{"formula": "ReAgCaO₅", "sg": "P4/nmm", "xc": "HSE06 hybrid DFT", "computed band gap [eV]": 2.65}
{"formula": "SrCa3Cu4N4", "sg": "P-42m", "xc": "r2SCAN meta-GGA", "density [g/cm³]": 4.57, "energy above competing phases [meV/atom]": 13, "cohesive energy [eV/atom]": 4.18}
{"formula": "Pd₃Cs₂Te₄", "sg": "Fmmm", "xc": "DD-r²SCANH with spin-orbit coupling", "computed band gap [eV]": 1.26}
{"formula": "(0001) Zr₂₅Co₂Br₄₈ surface", "sg": "R3m", "xc": "r²SCAN+rVV10", "surface energy [J/m²]": 0.15}
{"formula": "OsTe2", "sg": "Pa-3", "xc": "r²SCAN+rVV10", "computed band gap [eV]": 0.00}
{"formula": "NaCuO2", "sg": "C2/m", "xc": "r²SCAN+U", "shear modulus [GPa]": 38, "Young's modulus [GPa]": 97}
{"formula": "(111) In₄Pt₂Sc₅ surface", "sg": "Pbam", "xc": "r2SCAN meta-GGA", "work function [eV]": 3.59}
{"formula": "GaBeCuSrSe₄", "sg": "P3₁", "case": "Se-site As", "xc": "r²SCAN, against HSE06's band edges", "defect's donor level, below the conduction-band bottom [eV]": 2.45, "defect's acceptor level, above the valence-band top [eV]": 0.95, "defect's deepest level, from the nearer band edge [eV]": 0.95, "peak energy of the acceptor's emission [eV]": 1.51, "defect's classical barrier to capture [eV]": 2.45}
{"formula": "(210) CaGeWO₆ surface", "sg": "Pna2₁", "xc": "r2SCAN meta-GGA", "surface energy [J/m²]": 1.01}
{"formula": "Pt₂SiP₆", "sg": "P2₁/c", "xc": "r2SCAN meta-GGA", "shear modulus [GPa]": 113, "Young's modulus [GPa]": 274}
{"formula": "AlFe₆Nb₄Si", "sg": "P3̄m1", "xc": "r2SCAN meta-GGA", "density [g/cm³]": 7.73, "energy above competing phases [meV/atom]": 2, "cohesive energy [eV/atom]": 5.44, "states at Fermi level [per eV per atom]": 0.99}
{"formula": "CdYTlS₃", "sg": "Cmcm", "xc": "r2SCAN meta-GGA", "density [g/cm³]": 5.33, "energy above competing phases [meV/atom]": 89, "cohesive energy [eV/atom]": 4.03}
{"formula": "Ba₁₀Rb₂Si₄O₁₉", "sg": "P4/m", "xc": "r2SCAN meta-GGA", "computed band gap [eV]": 2.15}
{"formula": "4H-GaAs", "xc": "DFT-LDA", "magnetic moment [μB per atom]": 0.00}
{"formula": "Y7Mg22", "sg": "R3m", "xc": "r2SCAN meta-GGA", "volume [Å³ per atom]": 25.4}
{"formula": "Cr₅N₆", "sg": "P6₃/mcm", "xc": "HSE06 hybrid DFT", "computed least direct gap [eV]": 0.62}
{"formula": "Al₄SiC₄", "sg": "P6₃mc", "xc": "r2SCAN meta-GGA", "formation energy [eV per atom]": -0.09}
{"formula": "(103) PdRe₄V₂Ti₃ surface", "sg": "P4/mmm", "xc": "r2SCAN meta-GGA", "surface energy [J/m²]": 3.04}
{"formula": "Sc₃B₅Sb", "sg": "Cmcm", "xc": "r2SCAN meta-GGA", "density [g/cm³]": 4.50, "energy above competing phases [meV/atom]": 94, "cohesive energy [eV/atom]": 5.85, "states at Fermi level [per eV per atom]": 0.32}
{"formula": "GaNiCoFe", "sg": "F4̄3m", "xc": "r2SCAN meta-GGA", "formation energy [eV per atom]": -0.26}
{"formula": "Li₄OBrCl", "sg": "P4/nmm", "xc": "r2SCAN meta-GGA", "volume [Å³ per atom]": 14.2}
{"formula": "Be₄CdTe₅", "sg": "I4̄m2", "xc": "G0W0 with spin-orbit coupling", "computed band gap [eV]": 2.66}
{"formula": "CaIrO3", "sg": "P21/c", "xc": "r2SCAN meta-GGA", "largest atomic moment [μB]": 0.23, "magnetisation [T]": 0.00, "size of the spin polarisation at Fermi level [%]": 0.00, "lead of parallel spins over the best other order [meV per magnetic atom]": -5, "experiment": "CaIrO3 (Cmcm): saturation moment per atom = 0.008 μB (polycrystal, 5 K, SQUID magnetometry)"}
{"formula": "Nb₂AsSe₂", "sg": "P6₃/mmc", "xc": "r2SCAN meta-GGA", "magnetic moment [μB per atom]": 0.00}
{"formula": "Mg₅Te₄S", "sg": "I4̄m2", "xc": "r²SCAN+rVV10", "magnetic moment [μB per atom]": 0.00}
{"formula": "Al₈GaCu₃O₁₅", "sg": "P1", "xc": "r2SCAN meta-GGA", "remark": "or more", "hole mass in the heaviest direction [mₑ]": 50}
{"formula": "HfZrN2", "sg": "P63/mmc", "case": "(10-11) surface", "xc": "r2SCAN meta-GGA", "surface energy [J/m²]": 2.35}
{"formula": "PtTlPb", "sg": "F-43m", "case": "(331) surface", "xc": "r²SCAN+rVV10", "surface energy [J/m²]": 0.77}
{"formula": "TiZrSe₄", "sg": "P2/m", "xc": "HSE06 hybrid DFT", "computed band gap [eV]": 0.42}
{"formula": "Sn₅Mg₄O₁₄", "sg": "P1̄", "xc": "r2SCAN meta-GGA", "magnetic moment [μB per atom]": 0.00}
{"formula": "TaGaSi", "sg": "Cmcm", "case": "(010) surface", "xc": "RPBE", "adsorption energy of H by RPBE [eV]": -0.03}
{"formula": "Zn₃Be₉As₄Te₆", "sg": "C222", "case": "gap: HSE06, wavelength: 589, thickness: 500", "xc": "r²SCAN with independent particles and HSE06's gap, where absorption reaches 1 per μm", "remark": "0.56 eV above the gap", "photon energy at which absorption reaches 1 per μm [eV]": 2.00}